Calculated properties

ZrCoGe (Pnma); GGA-PBE; a-axis length: 6.565 Å; unit-cell edge length b: 3.946 Å; unit-cell edge length c: 7.228 Å
rhombohedral SnCdSb$_2$ (R3m), +1.5% [1$\bar{1}$00] uniaxial strain; GGA-PBEsol; a-axis length: 4.665 Å; unit-cell edge length c: 22.21 Å; crystallographic density D$_x$: 5.718 g/cc; ⟨d$_{NN}$⟩: 2.785 Å; shortest Sb–neighbor distance in the first coordination shell: 2.735 Å; largest Sb–ligand distance in the first coordination shell: 2.932 Å
orthorhombic Al$_6$Cu$_5$Ag (Pmmm); r²SCAN (remark: doubtful: the k-mesh, or the interpolation on it, may be too coarse); a-axis length: 2.710 Å; unit-cell edge length b: 6.409 Å; unit-cell edge length c: 9.437 Å
InGaO3 (R3c); GGA-PBE; a-axis length: 5.330 Å; unit-cell edge length c: 14.04 Å; crystallographic density D$_x$: 6.705 g/cc; ⟨d$_{NN}$⟩: 2.001 Å; shortest O–neighbor distance in the first coordination shell: 1.965 Å; largest O–ligand distance in the first coordination shell: 2.270 Å
orthorhombic V$_2$Cu$_3$AgF$_{12}$ (Cmmm); PBE+U; a-axis length: 6.764 Å; unit-cell edge length b: 7.454 Å; unit-cell edge length c: 9.668 Å
K4Sb2O5 (Amm2), -1.2% uniaxial strain along [001]; GGA-PBE; a-axis length: 6.493 Å; unit-cell edge length b: 3.893 Å; unit-cell edge length c: 18.70 Å; crystallographic density D$_x$: 3.372 g/cc; ⟨d$_{NN}$⟩: 2.248 Å; shortest K–neighbor distance in the first coordination shell: 2.667 Å
hexagonal GaInSeTe (P$\bar{6}$m2); r2SCAN+D3(BJ); a-axis length: 4.047 Å; unit-cell edge length c: 16.97 Å; crystallographic density D$_x$: 5.399 g/cc; ⟨d$_{NN}$⟩: 2.595 Å
monoclinic MoW$_2$S$_3$Se$_3$ (Cm), ε$_{biax}$ = +1.6% in the (001) plane; PBE+D3(BJ); a-axis length: 12.79 Å; unit-cell edge length b: 3.270 Å; unit-cell edge length c: 9.727 Å; crystallographic density D$_x$: 7.690 g/cc; ⟨d$_{NN}$⟩: 2.444 Å; shortest Se–neighbor distance in the first coordination shell: 2.531 Å
monoclinic Ge$_4$S$_2$SeTe (Pm), -1% [100] uniaxial strain; rev-vdW-DF2; a-axis length: 4.408 Å; unit-cell edge length b: 3.881 Å; unit-cell edge length c: 11.03 Å; crystallographic density D$_x$: 4.941 g/cc; ⟨d$_{NN}$⟩: 2.505 Å; shortest Se–neighbor distance in the first coordination shell: 2.607 Å
orthorhombic Ta$_2$TiSi$_6$ (C222); GGA-PBEsol; a-axis length: 4.729 Å; unit-cell edge length b: 8.219 Å; unit-cell edge length c: 6.554 Å; crystallographic density D$_x$: 7.540 g/cc; ⟨d$_{NN}$⟩: 2.554 Å
delafossite CuInO2 (R-3m), -1% biaxial strain in the (0001) plane; GGA-PBEsol; a-axis length: 3.277 Å; unit-cell edge length c: 17.42 Å; crystallographic density D$_x$: 6.468 g/cc; ⟨d$_{NN}$⟩: 1.914 Å; shortest In–neighbor distance in the first coordination shell: 2.177 Å; largest In–ligand distance in the first coordination shell: 2.177 Å [experiment: unstrained CuInO2 (3-layer polytype, R-3m): a = 3.29, c = 17.39 Å (powder)]
orthorhombic SnSi$_3$Ge$_4$ (Pmm2), ε$_{biax}$ = +1% in the (001) plane; GGA-PBE; a-axis length: 4.104 Å; unit-cell edge length b: 8.227 Å; unit-cell edge length c: 5.704 Å; crystallographic density D$_x$: 4.254 g/cc; ⟨d$_{NN}$⟩: 2.467 Å; shortest Sn–neighbor distance in the first coordination shell: 2.620 Å